Simulation summary

With PBEsol, we obtain for Sc2HfZr2Co2 [#1] (-1% uniaxial strain along [100]) a computed band gap of 0.0 eV.
Calculations on Na3CrH6 [#12] with HSE06 yield a lattice parameter along the a axis of 9.334 Å, a unit-cell parameter b of 5.415 Å, a lattice parameter c of 5.426 Å, a density of 1.866 g cm⁻³, an avg. NN distance r_NN of 1.887 Å and a lattice parameter β (conventional cell) of 124.5 °.
Calculations on VO2 [Pa-3] (on the lattice of SnO2) with LDA yield a net spin moment of 0.3 μ_B/atom.
Calculations on CuAuSn8 [#21] (+1.6% biaxial strain in the (010) plane) with SevenNet-l3i5 (machine-learned potential) yield a volume of 26 Å3/atom.
Calculations on MnVSe3 [#11] (+1.5% biaxial strain in the (001) plane) with LDA yield a net spin moment of 0.0 μ_B/atom.
Calculations on Zr2Ti3Ge4 [P21/c] (at 2 GPa) with PBEsol yield an electronic density of states near the Fermi level (within about 0.4 eV) of 0.603 states/eV per atom.
Calculations on Tm2PdPtAs2 [#115] with r2SCAN yield a volume of 21 Å3/atom.
Calculations on PbSiGe2 [#38] (+0.8% uniaxial strain along [100]) with r2SCAN yield a volume of 26 Å3/atom.
Calculations on PdGeS [Pca21] (+1.5% biaxial strain in the (010) plane) with mBJ yield a median optical transition energy of 2.292 eV.
With HSE06, we obtain for Ge4SF6 [#146] a computed band gap of 4.0 eV.
Calculations on Y2AsSb [#123] with HSE06 yield an electronic density of states near the Fermi level (within about 0.2 eV) of 0.065 states/eV per atom.
With PBEsol, we obtain for ScF3 [Pm-3m] a volume of 16 Å3/atom. In experiments on ScF3 (Pm-3m), the volume is 16.15 Å³/atom (300 K, diffraction).
Calculations on Fe2Si [#164] (+1% biaxial strain in the (0001) plane, other dimensions held) with MS1 (remark: doubtful) yield an electronic density of states near the Fermi level (within about 0.2 eV) of 0.256 states/eV per atom, a spin polarization ratio near the Fermi energy of 94.60 % and a largest local spin magnetic moment μ_spin of 2.668 Bohr magnetons.
With PBEsol, we obtain for Ruddlesden–Popper Li2SrNb2O7 [#139] a m_h* (harmonic average over directions) of 1.578 m0.
Calculations on Cu2CdSiTe4 [#42] with mBJ yield a median optical transition energy of 3.979 eV.
Calculations on FeRuZn6 [#63] (+1.5% shear strain between [010] and [001]) with HSE06 yield a net spin moment of 0.0 μ_B/atom.
With PBEsol, we obtain for Zn2OCl2 [#70] a volume of 17 Å3/atom.
With PBEsol, we obtain for double perovskite Ba2CdWO6 [Fm-3m] (at 6 GPa) a volume of 14 Å3/atom.
Calculations on CSi7 [#115] with r2SCAN yield a density of 2.495 g cm⁻³, an avg. NN distance r_NN of 2.217 Å, a lattice parameter along the a axis of 3.649 Å, a lattice parameter c of 10.43 Å and an average C-site bond length (4 nearest neighbors) of 2.075 Å.
With r²SCAN+D3(BJ)-ATM, we obtain for Rh2ZnPdBi8 [#65] an electronic density of states near the Fermi level (within about 0.4 eV) of 0.390 states/eV per atom and a ΔE relative to the I4/mmm configuration of 5.020 meV/atom.
Calculations on K2ZrTaS6 [#225] with HSE06 yield an electronic density of states near the Fermi level (within about 0.2 eV) of 0.321 states/eV per atom, a G_VRH of 40.95 GPa, a polycrystalline Young's modulus (Hill) of 104.7 GPa, a C11 of 175.2 GPa, a C12 of 30.46 GPa and a C44 of 27.43 GPa.
Calculations on C12Cl8N4O2 [C2/m] with LDA (remark: doubtful: it includes the strain energy of another functional's geometry) yield a ΔE_f of -0.1 eV/atom.
With PBEsol, we obtain for Cd4GeSTe4 [I4mm] a ΔE_f of -0.3 eV/atom.
Calculations on RbKCu4Cl4I2 [#6] (+3% biaxial strain in the (100) plane) with r2SCAN yield a computed lowest direct bandgap of 2.429 eV.